Calculated properties

According to PBEsol+DMFT, Fe₃Sn₂ (R3̄m) (+2% uniaxial strain parallel to [0001]) has a largest screened d-shell local moment in the paramagnetic phase of 1.538 Bohr magnetons, a maximum short-time (τ = 0) d-shell moment of 2.193 Bohr magnetons and a quasiparticle mass enhancement of 3.803.

At the mBEEF level, TaSiGe (P3₁12) (remark: doubtful: the average over energy may be far from the value at the Fermi level itself, and can even change the other way) shows a DOS near E_F (about ±0.2 eV) of 0.347 states/eV per atom.

At the DFT (r2SCAN) level, rock-salt GaAs (in the GaP lattice) shows a calculated VBM–CBM gap of 0.0 eV. In the lab, unstrained GaAs (F-43m) shows a band gap of 1.42 eV (300 K, bulk).

At the DFT-PBEsol level, Li2CN2 (I4/mmm) (+1% biaxial strain in the (001) plane, other dimensions held) shows a CBM effective mass of 0.75 m_e.

At the SevenNet-0+D3(BJ) (machine-learned potential) level, PdSe₂Br₆ (P1̄) (remark: doubtful: it relaxed to a cell whose proportions differ from the given one's by over 8%) shows a Voigt–Reuss–Hill shear modulus of 3.84 GPa, a polycrystalline Young's modulus (Hill) of 9.92 GPa and a Poisson's ratio ν_H in the Hill approximation of 0.290.

At the DFT (r2SCAN) level, Au₂AlFeO₄ (R3̄m) shows a V/N of 12 Å³/atom.

At the hybrid DFT (HSE06) level, Mg2C (Fm-3m) shows a V/N of 13 Å³/atom.

At the MS-PBEl level, Ti₂CrIr₂CuGa₂ (P4̄m2) (+1.5% uniaxial strain parallel to [100]) shows a calculated VBM–CBM gap of 0.0 eV.

According to rSCAN, Ni₃Cu₅ (P4mm) (+2% uniaxial strain parallel to [110]) has a calculated VBM–CBM gap of 0.0 eV.

According to DFT-PBEsol, BAlN₂ (Pca2₁) (under biaxial strain of +3% in the (001) plane) has a V/N of 8 Å³/atom.

According to DFT (r2SCAN), Sr₂Ni₂As₂N (C2/m) (-1% uniaxial strain parallel to [001]) has a first-shell As bond distance (max.) of 2.374 Å and an average strain perpendicular to the loading direction of 0.216 %.

According to DD-RSH-CAM, LaInWO₆ (P312) has a calculated VBM–CBM gap of 5.1 eV.

According to rev-vdW-DF2, rhombohedral InSe (-1% uniaxial strain parallel to [11̄00]) (remark: doubtful: the gap is so narrow that the bands may be inverted) has a CBM effective mass of 0.05 m_e. Experimentally, unstrained InSe (gamma polytype, rhombohedral, R3m) has an electron mass of 0.138 m_e (in the basal plane, cyclotron mass measurement).

At the DFT-PBEsol level, alpha-U shows a DOS near E_F (about ±0.2 eV) of 2.056 states/eV per atom, a mean Fermi velocity ⟨v_F⟩ of 2.871 10⁵ m/s, a Voigt–Reuss–Hill shear modulus of 127.2 GPa, a polycrystalline Young's modulus (Hill) of 305.6 GPa, a Poisson's ratio ν_H in the Hill approximation of 0.202 and an aggregate compressional wave velocity V_P of 4.052 km/s. Measurements on U (Cmcm) find a shear modulus of 70.6 GPa, a Young's modulus of 202.6 GPa (single crystal, 300 K, isotropic average of measured single-crystal elastic constants), a Poisson's ratio of 0.23 (polycrystal, 295 K) and a longitudinal speed of sound of 3.44 km/s (α, 298 K).

According to r2SCAN-L, SrMgSn₂Se₄ (Cmmm) (under biaxial strain of +3% in the (100) plane) has a calculated VBM–CBM gap of 0.0 eV.

At the DFT-PBEsol level, Pd4Ag5 (Immm) (-3% biaxial strain in the (100) plane) shows a V/N of 15 Å³/atom.